First-principles data

HfZr4Zn5 (P4/mmm), +1.6% uniaxial strain along [100], other dimensions held; PBEsol; density of states N(E) averaged over approximately E_F ± 0.2 eV 0.287 states/eV per atom; strain energy 2.140 meV atom⁻¹; uniaxial stress (tension positive) 2.340 GPa
rhombohedral CdBe2S2Se (R3m); PBEsol; harmonic mean of the directional hole effective masses 0.431 m_e; isotropic shear modulus μ (Hill approximation) 34.78 GPa; Hill-averaged Young's modulus 89.91 GPa; elastic constant C11 111.5 GPa; elastic constant C12 45.01 GPa
tetragonal CaAg6Sn2 (P4/mmm); r2SCAN; density of states N(E) averaged over approximately E_F ± 0.2 eV 0.277 states/eV per atom
Fe2Te3 (R-3); r2SCAN (remark: doubtful); cell volume per atom 22.6 Å³ per atom
FeNi7 (P-6m2); r2SCAN; formation energy from the elements -0.02 eV atom⁻¹
cubic LiSbF6 (Fm-3m); SevenNet-l3i5 (machine-learned potential); compression modulus 30 GPa
Li3N (P6/mmm), +1% biaxial strain in the (0001) plane; r2SCAN; length of lattice vector a 3.645 Å; unit cell dimension c 3.852 Å; density 1.304 g/cm^3; ⟨d_NN⟩ 2.015 Å; shortest Li–neighbor distance in the first coordination shell 1.926 Å; longest Li bond length in the first coordination shell 2.105 Å; vs expt.: unstrained Li3N (P6/mmm): density 1.28 g/cm³; unstrained Li3N (alpha, hexagonal, P6/mmm): a = 3.651, c = 3.872 Å (300 K, powder XRD)
AgWP2S6 (P2/c); r²SCAN+rVV10; formation energy from the elements -0.41 eV atom⁻¹
trigonal ordered SnS0.2Se1.8 (P3m1); rVV10; formation energy from the elements -0.32 eV atom⁻¹
orthorhombic Cd3Be2S5 (Imm2); PBEsol+D3(BJ) (remark: doubtful: it includes the strain energy of another functional's geometry); formation energy from the elements -0.81 eV atom⁻¹
monoclinic C2H5O3Re (P21/c), at a pressure of 4.5 GPa; SCAN (remark: doubtful); harmonic mean of the directional hole effective masses 3.631 m_e
orthorhombic Zr4N3 (Cmmm), -1.2% (001) biaxial strain; PBEsol; cell volume per atom 13.3 Å³ per atom
LaAuSe2 (Pnnm); HSE06; formation energy from the elements -1.47 eV atom⁻¹
tetragonal PbGeSi4N8 (I-4), strained +1.5% in shear between [100] and [001]; PBEsol; strain energy 1.023 meV atom⁻¹; shear stress 2.117 GPa
HfSn3S6Se2 (P3m1), +1.5% biaxial strain in the (10-10) plane; rev-vdW-DF2; calculated bandgap 0.18 eV
rhombohedral SrIn2As2 (R-3m); HSE06 (remark: doubtful: it includes the strain energy of another functional's geometry); formation energy from the elements -0.75 eV atom⁻¹
Ti3NbCoAl5 (P4mm); r2SCAN; length of lattice vector a 2.812 Å; unit cell dimension c 19.21 Å; density 4.706 g/cm^3; ⟨d_NN⟩ 2.700 Å; shortest Co–neighbor distance in the first coordination shell 2.440 Å; longest Co bond length in the first coordination shell 2.443 Å
tetragonal In3Al2B2N7 (I4mm), at a pressure of 9 GPa; PBEsol; cell volume per atom 9.6 Å³ per atom
Zn5SeTe4 (Cm), +3% uniaxial strain along [001]; evGW0@r²SCAN; calculated bandgap 2.26 eV
monoclinic C5FeO5 (C2/c), at a pressure of 1 GPa; rVV10; m_e* 4.45 m_e
cubic PuSi3 (Pm-3m); PBEsol (remark: not the ground state); average v_F 2.077 10⁵ m/s; spin polarization ratio near the Fermi energy 53.17 %; isotropic shear modulus μ (Hill approximation) 89.13 GPa; Hill-averaged Young's modulus 210.9 GPa; elastic constant C11 222.6 GPa; elastic constant C12 55.27 GPa
Zr10CrW (P-1); PET-OMat-S (machine-learned potential); cell volume per atom 21.6 Å³ per atom
monoclinic Ta5Al (C2/m); HSE06; Debye temperature Θ_D from the average sound velocity 284.9 K
cubic La6C2InSb (Fm-3m); HSE06; lowest ω_opt(Γ) (< 0 if imaginary) 34.89 cm^-1